Simulation summary

Within MACE-MPA-0+D3(BJ) (machine-learned potential), an isolated sheet of monoclinic InSe (C2/m, No. 12) (thickness of 3 layers) is found to have a cleavage energy of 0.50 J/m2.

The (001) surface of C54 TiSi2 (d_slab = 4.3 Å) was studied in PBE, where its vacuum work function equals 3.94 eV. As measured, TiSi2 (Fddd) has a work function of 3.95 eV.

Within r2SCAN, L12 TaIr3 (Pm-3m) is found to have an average DOS within approximately ±0.2 eV of the Fermi level of 0.321 states/eV per atom and a Fermi-surface average of vF of 6.429 10⁵ m/s.

Ru was studied in PBE+SOC, where its average DOS within approximately ±0.2 eV of the Fermi level equals 0.809 states/eV per atom.

Within HSE06, a neutral Si vacancy in SnSiO4 (P-421m) (24-atom cell) is found to have a theoretical largest eigenvalue gap in the neighborhood of the Fermi level of 2.048 eV, a theoretical energy separation between the highest filled and lowest empty states of 0.320 eV, a cell spin magnetic moment of 4 μ_B and a maximum local spin moment of 0.675 μ_B.

ZnCdHfGeO6 (R3, No. 146) was studied in LDA (remark: doubtful: it includes the strain energy of another functional's geometry), where its E_form equals -2.47 eV atom⁻¹.

The (10-10) surface of wurtzite ZnSe (d_slab = 3.5 Å) was studied in LDA, where its E_vac − E_CBM equals 3.42 eV. In the lab, ZnSe (cubic, F-43m) shows an electron affinity of 4.09 eV.

Within rSCAN, the (010) surface of GaAl2AsSb2 (Imm2) (6.4 Å film) is found to have an E_vac − E_CBM of 4.86 eV.

Within rev-vdW-DF2, an isolated sheet of α-GeSe (1-layer) is found to have an ionisation energy of 4.69 eV. In experiments on GeSe (orthorhombic layered, Pnma), the ionisation energy is 5.48 eV (XPS).

The (111) surface of fluorite-type NiSi2 (d_slab = 9.3 Å) was studied in PBEsol, where its mean nearest-neighbour distance equals 2.307 angstrom, its film thickness measured between the outermost atomic centers equals 7.539 angstrom and its smallest interatomic separation equals 2.295 angstrom.

Within PBE, rock-salt AlAs is found to have an average DOS within approximately ±0.4 eV of the Fermi level of 0.378 states/eV per atom.

The (010) surface of oP10-FeB4 (d_slab = 10.5 Å) was studied in PBEsol, where its average DOS within approximately ±0.2 eV of the Fermi level equals 0.312 states/eV per atom.

Within r2SCAN, MoCrSi2 (P21, No. 4) is found to have an a of 4.721 angstrom, a unit-cell parameter b of 4.733 angstrom, a lattice parameter c of 4.722 angstrom, a density ρ of 6.426 g cm⁻³, a mean nearest-neighbour distance of 2.363 angstrom and a β angle of the conventional unit cell of 90.72 deg.

Mg3SeTe2 (C2/m) was studied in PBEsol, where its E_form equals -0.95 eV atom⁻¹.

Within HSE06@PBE, the (11-20) surface of HfSiC2 (P3m1) (5.0 Å film) is found to have an ionisation energy of 3.98 eV.

Within HSE06, the (110) surface of InAlN2 (I-42d, No. 122) (d_slab = 6.6 Å) is found to have an ionisation energy of 5.93 eV.